{"compound": "rock-salt boron nitride", "method": "GFN1-xTB (tight binding)", "atomic volume [Å^3/atom]": 5.5, "observed": "BN (F-43m): volume 5.91 Å³/atom (diffraction)"}
{"compound": "tetragonal ZnNb2Se6", "space_group": "P4_2/mnm", "system": "at 4 GPa", "method": "PBEsol", "DOS within ~0.4 eV of EF [states/eV per atom]": 0.489}
{"compound": "Li2MnF6", "space_group": "P-3m1", "system": "-2% biaxial strain in the (0001) plane", "method": "MACE-MPA-0 (machine-learned potential)", "atomic volume [Å^3/atom]": 10.6, "observed": "unstrained Li2MnF6 (P-3m1): volume 10.44 Å³/atom (diffraction)"}
{"compound": "BaPb", "space_group": "Cmcm", "method": "PET-OMat-S (machine-learned potential)", "atomic volume [Å^3/atom]": 43.0}
{"compound": "ThCr2Si2-type SrPd2Sb2", "space_group": "I4/mmm", "system": "+1.5% biaxial strain in the (001) plane", "method": "PET-MAD-S 1.6 (machine-learned potential)", "atomic volume [Å^3/atom]": 24.1}
{"compound": "rhombohedral ScGa3O6", "space_group": "R3", "method": "PBE", "remark": "without LO-TO splitting", "ω_max(Γ) [cm^-1]": 640}
{"compound": "cubic YPb3", "space_group": "Pm-3m", "method": "optB88-vdW", "incompressibility [GPa]": 46}
{"compound": "orthorhombic HfTi3S4O4", "space_group": "Cmmm", "method": "PBE", "a-axis lattice constant [angstrom]": 6.691, "unit-cell edge length b [angstrom]": 8.635, "c [angstrom]": 6.265, "crystallographic density Dx [g/cm^3]": 4.719, "mean NN distance [angstrom]": 2.141}
{"compound": "tetragonal TiVZn6", "space_group": "P4/mmm", "system": "+1.5% uniaxial strain along [110]", "method": "PW91", "DOS within ~0.2 eV of EF [states/eV per atom]": 0.668}
{"compound": "monoclinic ordered Co2Si0.75Ge0.25", "space_group": "Pm", "system": "spins alternating (010) planes", "method": "PBE", "magnetic moment [Bohr magnetons per atom]": 0.00}
{"compound": "Ba2SnGeSe4", "system": "2D form", "method": "LDA", "remark": "doubtful", "CBM depth below vacuum [eV]": 2.89}
{"compound": "Ga2TeSe", "space_group": "R-3m", "system": "-2% biaxial strain in the (11-20) plane", "method": "PET-OMat-S (machine-learned potential)", "energy difference ΔE with respect to the unstrained lattice [meV per atom]": 3.989, "average in-plane stress (tensile positive) [GPa]": -1.382}